DFT results

* Fe<sub>2</sub>Co<sub>3</sub> in P3m1, under uniaxial strain of -1% in the [0001] direction: TASK total magnetic moment per atom 2.2 Bohr magnetons per atom
* MnCoB2 in Pmc21: PBEsol total magnetic moment per atom 0.5 Bohr magnetons per atom [experiment: Co0.5Mn0.5B (alloy, Pnma): saturation moment per atom 0.4245 μB (VSM)]
* Ba<sub>3</sub>Mn<sub>2</sub>FeO<sub>9</sub> in P3m1: r2SCAN total magnetic moment per atom 0.3 Bohr magnetons per atom
* D019 Fe<sub>3</sub>Ga, under uniaxial strain of -2% in the [0001] direction: LDA total magnetic moment per atom 1.5 Bohr magnetons per atom
* β-Fe2PO5 in I41/amd: r2SCAN (remark: not the ground state) total magnetic moment per atom 1.1 Bohr magnetons per atom
* Co<sub>3</sub>NiAl<sub>2</sub> in Cm: HSEsol total magnetic moment per atom 1.0 Bohr magnetons per atom
* tetramanganese nitride (Mn<sub>4</sub>N) in Pm-3m, under uniaxial strain of -1.6% in the [111] direction: r2SCAN total magnetic moment per atom 2.8 Bohr magnetons per atom [experiment: unstrained Mn4N (Pm-3m): saturation moment per atom 0.234 μB (4.2 K, ferromagnetic component, neutron diffraction)]
* Pt<sub>4</sub>Ni<sub>5</sub> in C2/m, in the ferromagnetic phase: r2SCAN total magnetic moment per atom 0.6 Bohr magnetons per atom
* TaMnPd<sub>6</sub> in P4/mmm: OFR2 total magnetic moment per atom 0.6 Bohr magnetons per atom
* PuFe2Si2 in I4/mmm: r2SCAN (remark: not the ground state; doubtful: it relaxed to a cell whose proportions differ from the given one's by over 8%) total magnetic moment per atom 1.0 Bohr magnetons per atom
* Fe<sub>6</sub>AlSnC<sub>2</sub> in P4/mmm, P4/mmm site ordering, fraction of unlike pairs = 33%: HSE06 total magnetic moment per atom 1.3 Bohr magnetons per atom
* HgPbMn2Te4 in C2/m, on the lattice of HgPbZn2Te4: r2SCAN total magnetic moment per atom 1.1 Bohr magnetons per atom
* FeCo3Pt4Ni6 in Pm: r2SCAN+rVV10 total magnetic moment per atom 1.0 Bohr magnetons per atom
* tetragonal GdMnRuGa2 in I-4m2: PBEsol total magnetic moment per atom 0.8 Bohr magnetons per atom
* SrTi<sub>2</sub>V<sub>2</sub>O<sub>9</sub> in P1: r2SCAN total magnetic moment per atom 0.1 Bohr magnetons per atom
* Cu<sub>2</sub>MnZrS<sub>4</sub> in Fmm2: r2SCAN total magnetic moment per atom 0.0 Bohr magnetons per atom
* Li<sub>2</sub>CrBr<sub>5</sub> in Cm: PBEsol total magnetic moment per atom 0.0 Bohr magnetons per atom
* Ti<sub>3</sub>HfMn<sub>4</sub> in Fmmm: PBEsol total magnetic moment per atom 0.3 Bohr magnetons per atom
* Fe<sub>2</sub>Mn<sub>3</sub>Pt<sub>2</sub>Ni in Pmm2, +3% (001) biaxial strain, out-of-plane dimension fixed: PBEsol total magnetic moment per atom 1.8 Bohr magnetons per atom
* LiMnAu<sub>2</sub> in Fm-3m: TM total magnetic moment per atom 1.0 Bohr magnetons per atom
* MnTe2 in P63mc, on the lattice of TiTe2: TPSS total magnetic moment per atom 1.0 Bohr magnetons per atom
* VSb<sub>3</sub>Te<sub>8</sub> in R-3m: HSE06+D3(BJ) total magnetic moment per atom 0.1 Bohr magnetons per atom
* CrPt<sub>12</sub> in Im-3: HSE06 (remark: not the ground state) total magnetic moment per atom 0.2 Bohr magnetons per atom
* Ba<sub>2</sub>WCuO<sub>6</sub> in I4/mmm, +2% (001) biaxial strain: BEEF-vdW total magnetic moment per atom 0.1 Bohr magnetons per atom
* ReNiSn in F-43m: PBEsol+SOC total magnetic moment per atom 0.6 Bohr magnetons per atom
* VSnS<sub>3</sub>Se in Ima2, +2% (001) biaxial strain: HSE06 (remark: doubtful: the cells may be in different spin or electronic states, so their differences needn't come from the stated change) total magnetic moment per atom 0.3 Bohr magnetons per atom
* ZnV2O4 in I41/amd: r2SCAN total magnetic moment per atom 0.0 Bohr magnetons per atom
* tetragonal NdNb2Al4 in I4/mmm: PBEsol+U total magnetic moment per atom 0.0 Bohr magnetons per atom
* NaCuMnSe<sub>2</sub> in Cm, +1.6% (001) biaxial strain, out-of-plane dimension fixed: PBEsol total magnetic moment per atom 0.0 Bohr magnetons per atom
* rhombohedral BFO in R3c, sheared by +4.5% between the [1-100] and [0001] axes: PBEsol total magnetic moment per atom 0.0 Bohr magnetons per atom [experiment: BiFeO3 (perovskite): saturation moment per atom 0.01 μB (in a saturating field, 5 K, weak ferromagnetism of canted antiferromagnet, epitaxial film, SQUID magnetometry)]
* manganese aluminum (MnAl) in Pm-3m: PBEsol total magnetic moment per atom 0.9 Bohr magnetons per atom
* Fe<sub>5</sub>CoNi in Cm, -3% (100) biaxial strain: r2SCAN total magnetic moment per atom 2.4 Bohr magnetons per atom